Simulation summary

[HSE06 hybrid DFT] CuPt-ordered Ga0.5Al0.5As: theoretical band gap Eg = 1.49 eV
[HSE06@PBE] tetragonal LaOBiS2, two-dimensional structure, 1L nanosheet: theoretical band gap Eg = 1.28 eV [experiment: bulk LaOBiS2 (tetragonal layered, CeOBiS2 type, P4/nmm): band gap 1.0 eV (powder, diffuse reflectance)]
[LDA (VWN)] CrTe (chromium monotelluride), film, in (10-10) orientation,, t ≈ 10 Å, outermost Te atoms replaced with Se: theoretical band gap Eg = 0.00 eV
[GGA-PBEsol] Ca6AuMg(100) (C2/m), slab thickness = 5.9 Å: theoretical band gap Eg = 0.00 eV